DFT results

| Formula | Space group | Case | Method | Remark | Result | observed |
|---|---|---|---|---|---|---|
| ordered Si0.5Ge0.5 | I-4m2, No. 119 | C substituting for Ge (next to 2 Ge and 2 Si), 1-in-15 doping, with -0.8% equibiaxial strain parallel to (001) | optB88-vdW | doubtful: it includes the strain energy of another functional's geometry | substitution energy E_sub 1.2 eV | - |
| RbAgF3 | I4/mcm | - | r²SCAN | - | heat of formation -2.1 eV/atom | - |
| Li4Zn4As3P | P-43m, No. 215 | - | RPBE | - | volume per atom 18 A^3/atom | - |
| CoAl7 | P-6m2, No. 187 | neutral Al vacancy defect (site 1 of 4), 32-atom supercell, Al-rich conditions | MACE-MPA-0 (machine-learned potential) | - | E_form 1.6 eV | - |
| ZrNF | F-43m, No. 216 | (110) face, t_film = 9.1 Å | HSE | - | computed VBM–CBM gap 4.1 eV | - |
| InGaAl2N4 | Pm, No. 6 | Ge substituting for Al (site 2 of 2), 1 in every 8 substituted | rSCAN | doubtful: it includes the strain energy of another functional's geometry | substitution energy E_sub 4.3 eV | - |
| PtCoO2 | R-3m | - | GGA-PBEsol | - | unit cell dimension a 2.807 Å; c 17.75 Å | a = 2.82, c = 17.8 Å (delafossite) |
| Sc2GaAlN4 | P4/mmm, No. 123 | (110) face, t_film = 4.3 Å | GGA-PBEsol | - | conduction band minimum below the vacuum level 3.3 eV | - |
| β-Sn | I41/amd | - | RPBE | - | DOS within ~0.2 eV of EF 0.459 states/eV per atom; Fermi velocity averaged over the Fermi surface 13.12 10⁵ m/s | - |
| wurtzite ZnSe | P63mc | (10-10) surface, 6.9 Å film | DFT-LDA | - | surface energy per unit area 0.5 J m⁻² | ZnSe (F-43m): surface energy = 0.6 J/m² ((110) face, fracture energy, fracture experiments) |
| TaVNbN3 | P3 | - | PET-OMat-S (machine-learned potential) | - | bulk modulus 286 GPa | - |
| Ba2ZrTiO6 | Fm-3m | neutral Zr vacancy, 40-atom cell | GGA-PBE | doubtful: the moment doesn't fit the electron count, so bands are partly filled on this k-mesh | total spin moment ms of the cell 3.334 μB; max. atomic spin moment ms 0.324 μB | - |
| LuNi2B2C | I4/mmm, No. 139 | neutral C interstitial, simulation box of 30 atoms | r²SCAN | - | DOS within ~0.4 eV of EF 0.342 states/eV per atom | - |
| ordered TiSi0.5Ge0.5 | C2/m, No. 12 | neutral Si on the Ge site, biaxially strained by +2.4% in the (001) plane (ordered-cell indices), supercell of 36 atoms, chemical potentials of the pure elements | WC | doubtful: it includes the strain energy of another functional's geometry | E_form -0.2 eV | - |
| MgZnSSe | P3m1, No. 156 | - | r2SCAN+rVV10 | - | volume per atom 23 A^3/atom | - |
| WGeSi | I4mm, No. 107 | Mo substituting for W, 1 in every 9 substituted | PET-MAD-S 1.6 (machine-learned potential) | - | substitution energy E_sub -0.6 eV | - |